First-principles data

B12GeLa (No. 123) by MACE-MPA-0 (machine-learned potential) -> volume 10 Å³ per atom
MgCdZnTe3 (P3m1) by PET-OMAD-S+D3(BJ) (machine-learned potential) -> elastic constant C44 11.42 GPa
Ga6O (No. 166) by MACE-MPA-0 (machine-learned potential) -> shear modulus (Hill average) 21.11 GPa, Young's modulus (Hill average) 54.06 GPa, elastic constant C11 82.50 GPa, elastic constant C12 32.64 GPa, elastic constant C13 22.08 GPa, elastic constant C33 58.93 GPa
Mo2Nb2SSe5 (No. 6), (001) biaxial strain, ε = +2.4% by GFN1-xTB (tight binding) -> volume 19 Å³ per atom
InNbS2Se2 (No. 6), uniaxial strain ∥ [001]: +0.75% by rev-vdW-DF2 -> density of states within about 0.2 eV of the Fermi level 0.193 states/eV per atom, energy relative to the unstrained cell 0.151 meV/atom, uniaxial stress, positive in tension 0.409 GPa
Mn3WZn4 (No. 123) by DFT (PBEsol) -> density of states within about 0.2 eV of the Fermi level 0.542 states/eV per atom, spin polarisation near the Fermi level -14.75 %, largest spin moment on one atom 3.057 μB
Li3Pb (No. 225), with the lattice vectors of Li3Ga by DFT (PBE) -> bulk modulus 46 GPa
HfNbO8Sn2 (No. 115) by DFT (PBE) -> energy of formation -2.2 eV per atom
N2NbTa (No. 174) by DFT (PBE) -> density 11.46 g/cm³, mean distance to the nearest neighbour 2.230 Å, lattice constant a 5.120 Å, lattice constant c 5.782 Å
O4Te3 (No. 47) by HSE06 hybrid DFT -> calculated smallest direct gap 0.760 eV
Co3InSnS2 (R-3m), +3% biaxial strain in the (11-20) plane by PET-OMat-S (machine-learned potential) -> energy relative to the unstrained cell 15.96 meV/atom, mean in-plane stress, positive in tension 5.083 GPa
CuHg2Mn (No. 123) by MACE-MPA-0 (machine-learned potential) -> volume 18 Å³ per atom
GeSi (No. 156) by DFT (PBEsol) -> volume 21 Å³ per atom
delafossite CuO2Y (No. 166) by HSE06 hybrid DFT -> calculated smallest direct gap 4.104 eV
alpha-Ti (P63/mmc) by GFN1-xTB (tight binding) -> volume 18 Å³ per atom [observed: volume = 17.66 Å³/atom (diffraction)]
BaCaZr2O6 (Pm) by HSE06@PBE -> calculated band gap 5.0 eV
F7Na2NiV (No. 74) by PBE+U -> calculated gap between filled and empty bands at the mesh's k-points, which can be wider than the band gap (0 if under 0.1 eV) 2.55 eV
As3GaIn4Sb2 (No. 8), (010) biaxial strain, ε = -0.8% by DFT (PBEsol) -> energy relative to the unstrained cell 1.222 meV/atom, mean in-plane stress, positive in tension -0.810 GPa
GeNiPtSi (No. 6), at 5 GPa by DFT-LDA -> density of states within about 0.2 eV of the Fermi level 0.252 states/eV per atom
BiI6InK2 (No. 225), at 1.5 GPa by DFT (PBEsol) -> lattice constant a 12.01 Å, density 4.466 g/cm³, mean distance to the nearest neighbour 3.250 Å, shortest distance from I to its first shell of neighbours 3.001 Å, longest distance from I to its first shell of neighbours 3.002 Å, change in volume -7.790 %
rutile magnesium fluoride by GW (G₀W₀@PBE) -> calculated band gap 11.1 eV [observed: band gap = 12.4 eV (reflectance)]
SrBiSbO6 (P312) by r2SCAN meta-GGA -> calculated smallest direct gap 2.484 eV
GeHf2Si3 (No. 5) by SevenNet-0 (machine-learned potential) -> shear modulus (Hill average) 50.04 GPa, Young's modulus (Hill average) 133.2 GPa
HfO6Pb2Ti (No. 225), +2.4% uniaxial deformation along [110], cell otherwise fixed by DFT (PBEsol) (remark: doubtful) -> hole mass (harmonic mean over directions) 0.447 m_e